* ordered Hf0.5Zr1.5Al (#164): r²SCAN cell volume per atom 20.4 Å3/atom
* SrMg2Zn2O5 (#12): rigid-ion Morse (force field) cell volume per atom 11.2 Å3/atom
* CdIn2GeN4 (#121): HSEsol cell volume per atom 13.9 Å3/atom
* PdRhRu12 (#10): GFN1-xTB (tight binding) cell volume per atom 14.2 Å3/atom
* LaAl (#63): r2SCAN+SOC cell volume per atom 26.6 Å3/atom
* Al2GaB3N6 (#157): r²SCAN cell volume per atom 8.3 Å3/atom
* DyNi2Ge2 (#139): r²SCAN cell volume per atom 16.1 Å3/atom
* Y3AsSb2 (#69): HSE cell volume per atom 28.0 Å3/atom
* Ta2Ru5Co (#123): SevenNet-0 (machine-learned potential) cell volume per atom 14.5 Å3/atom
* WAu3 (#225): r²SCAN cell volume per atom 17.0 Å3/atom
* TiW5Al2 (#115): GGA-PBEsol cell volume per atom 15.2 Å3/atom
* WNbCr2C3 (#8): GGA-PBEsol cell volume per atom 10.2 Å3/atom
* Mg4Pd3Au (#166): PET-OMAD-S (machine-learned potential) cell volume per atom 15.9 Å3/atom
* ordered CaMg5Al0.5Ga1.5 (#5): GGA-PBEsol cell volume per atom 22.9 Å3/atom
* Cs2AgAuBr5Cl (#42): r²SCAN cell volume per atom 33.6 Å3/atom
* beta-Sn3N4 (P63/m): PBEsol+D3(BJ) cell volume per atom 16.6 Å3/atom
* Ti2NbFe (#65): HSE cell volume per atom 15.1 Å3/atom
* Sc4ZrRh (#12): PET-OMat-S (machine-learned potential) cell volume per atom 21.7 Å3/atom
* chromium monosilicide (#129): PET-OMat-S (machine-learned potential) cell volume per atom 11.8 Å3/atom; vs experimental value: CrSi (P213): volume 12.33 Å³/atom (diffraction)
* Co2Ag2Cu (#160): GGA-PBEsol cell volume per atom 13.3 Å3/atom
* RbGeO6I (#149): HSE cell volume per atom 15.7 Å3/atom
* LiCu2Ag2Zn4 (Immm): r²SCAN cell volume per atom 14.0 Å3/atom
* ordered Ta1.5Nb0.5CN (#187): PET-OMat-S (machine-learned potential) cell volume per atom 11.3 Å3/atom
* ordered In0.2Ga0.8P0.4Sb0.6 (#160): r²SCAN cell volume per atom 26.4 Å3/atom
* ordered Cd0.5Zn0.5O (#36): r²SCAN cell volume per atom 12.9 Å3/atom
* Au3Cu2 (P-3m1): r2SCAN-L cell volume per atom 16.9 Å3/atom
* YHf5N6 (#12): GGA-PBEsol cell volume per atom 11.8 Å3/atom
* ordered CuCd0.5Hg1.5GaSe4 (#5): r²SCAN cell volume per atom 25.5 Å3/atom
* ZrRhZnIn (#216): GGA-PBEsol cell volume per atom 16.9 Å3/atom
* calcium hydride iodide (#129): rev-vdW-DF2 cell volume per atom 23.3 Å3/atom; vs experimental value: volume 24.70 Å³/atom (diffraction)
* SnPbGe3Si (Cm): GGA-PBEsol cell volume per atom 26.8 Å3/atom
* Sc2Co2Si (#15): GGA-PBEsol cell volume per atom 14.7 Å3/atom